ordered W$_{0.5}$Mo$_{0.5}$S$_2$ [Pmma] (under an applied pressure of 3 GPa) was studied in HSE06, where its calculated E$_{gap}$ equals 1.13 eV. As measured, W0.5Mo0.5S2 (alloy, P63/mmc) at ambient pressure has a band gap of 1.4 eV (photoluminescence at ambient conditions).
BiOCl [Pnma] was studied in HSE06@PBE, where its calculated E$_{gap}$ equals 4.04 eV. As measured, BiOCl (P4/nmm) has a band gap of 3.22 eV.
tetragonal PbTiO$_3$ [P4mm] (under an applied pressure of 7.5 GPa) was studied in PBE0, where its calculated E$_{gap}$ equals 3.41 eV.
lithium aluminum oxide (LiAlO$_2$) [Pna2$_1$] was studied in r²SCAN0, where its calculated E$_{gap}$ equals 8.01 eV.
Within HSE06, indium gallium aluminum arsenide (In$_4$GaAlAs$_6$) [P3m1] (under biaxial strain of +0.8% in the (0001) plane) is found to have a calculated E$_{gap}$ of 0.72 eV.
Within PBE, MnTe [Fm-3m] (+1.5% biaxial strain in the (111) plane) (remark: not the ground state) is found to have a calculated E$_{gap}$ of 0.00 eV. As measured, unstrained MnTe (B8, P63/mmc) has an optical gap of 1.3 eV.
Within SCAN, the Ag-Cu-Al compound AgCuAl$_4$ [I422] is found to have a calculated E$_{gap}$ of 0.00 eV.
Within PBEsol, Pb2SnSeTe2 [Imm2] (-1.6% biaxial strain in the (010) plane) (remark: doubtful: the gap is so narrow that the bands may be crossed or inverted) is found to have a calculated E$_{gap}$ of 0.03 eV.
Within LDA, AlB$_3$N$_4$ [Imm2] is found to have a calculated E$_{gap}$ of 2.06 eV.
TaMoSn2S8 [Pmm2] (+0.5% biaxial strain in the (010) plane) was studied in r2SCAN, where its calculated E$_{gap}$ equals 0.00 eV.
ZrPtS4 [P2/m] (+1.5% uniaxial strain along [010]) was studied in vdW-DF-C09, where its calculated E$_{gap}$ equals 0.44 eV.
Within HSE06@PBE, Al3GaO6 [R3] is found to have a calculated E$_{gap}$ of 6.66 eV. When Al3GaO6 (alloy, R-3c) is measured, the band gap is 7.88 eV (film, XPS energy-loss onset).
rocksalt CsH was studied in HSE06@PBE, where its calculated E$_{gap}$ equals 3.16 eV. In experiments on it, the band gap is 4.4 eV (at zero pressure).
Within PBE, Pb$_5$OS$_4$ [I4/mmm] is found to have a calculated E$_{gap}$ of 0.00 eV.
potassium lanthanum iridium oxide (KLaIrO$_4$) [I4mm] (under biaxial strain of +1.5% in the (110) plane) was studied in WC, where its calculated E$_{gap}$ equals 0.00 eV.
Y2Sc2AlN5 [Cm] (-2.4% uniaxial strain along [100]) was studied in PBEsol, where its calculated E$_{gap}$ equals 0.37 eV.
Within PBEsol, cerium hafnium silicide (CeHf$_3$Si$_4$) [Pm] (uniaxial [100] strain of +1%) is found to have a calculated E$_{gap}$ of 0.00 eV.
ordered PbTi$_{0.5}$Hf$_{0.5}$O$_3$ [Amm2] (under an applied pressure of 6 GPa) was studied in HSE03, where its calculated E$_{gap}$ equals 3.14 eV.
Within LDA, HfGeO$_4$ [Cmmm] (at the lattice parameters of TiGeO$_4$) is found to have a calculated E$_{gap}$ of 1.94 eV.
A 2D form of BiSbS$_3$ was studied in PBEsol, where its calculated E$_{gap}$ equals 0.77 eV.
Within r2SCAN, GeSc$_2$Se$_2$Te$_2$ [R3m] (under biaxial strain of +3% in the (0001) plane) is found to have a calculated E$_{gap}$ of 0.00 eV.
YTaO4 [P-4m2] was studied in HSEsol, where its calculated E$_{gap}$ equals 3.84 eV. Measurements on YTaO4 (phase not stated) find an optical gap of 5.2 eV (luminescence excitation spectrum).
ordered Si$_{0.75}$Ge$_{0.25}$ [P-4m2] was studied in r2SCAN, where its calculated E$_{gap}$ equals 0.56 eV.
the Nb-Co-Ag compound Nb$_2$Co$_3$Ag [R-3m] was studied in MS2, where its calculated E$_{gap}$ equals 0.00 eV.
ordered Hf$_{0.25}$Zr$_{0.25}$Ti$_{0.5}$S$_2$ [P2/m] (at the lattice parameters of HfZrTi$_2$Se$_8$) was studied in SCAN, where its calculated E$_{gap}$ equals 0.75 eV.
WMoSe2Te2 [P-6m2] (+2% uniaxial strain along [11-20]) was studied in GW (G0W0 from LDA) (remark: doubtful), where its calculated E$_{gap}$ equals 0.84 eV.
ordered Mg$_{0.25}$Cd$_{0.5}$Zn$_{0.25}$S [P3m1] (-3.6% strain along [11-20], no Poisson relaxation) was studied in PBE, where its calculated E$_{gap}$ equals 1.62 eV.
Within HSE06, YScSi$_2$O$_7$ [C2] (uniaxial [100] strain of +1%) is found to have a calculated E$_{gap}$ of 6.73 eV.
Within r²SCAN+rVV10, PtSeTe [P3m1] (P3m1 site ordering, fraction of unlike pairs = 75%) is found to have a calculated E$_{gap}$ of 0.00 eV.
A-type Y$_2$O$_3$ [P-3m1] (under an applied pressure of 5 GPa) was studied in PBE0, where its calculated E$_{gap}$ equals 6.55 eV. In experiments on Y2O3 (Ia-3) at ambient pressure, the band gap is 5.6 eV (approximate value).
Within r²SCAN+D3(BJ)-ATM, a 2D form of HfSeTe is found to have a calculated E$_{gap}$ of 0.25 eV.
rubidium molybdenum ruthenium arsenide (RbMoRuAs$_2$) [I-4m2] (uniaxial [110] strain of +0.8%) was studied in AM05, where its calculated E$_{gap}$ equals 0.00 eV.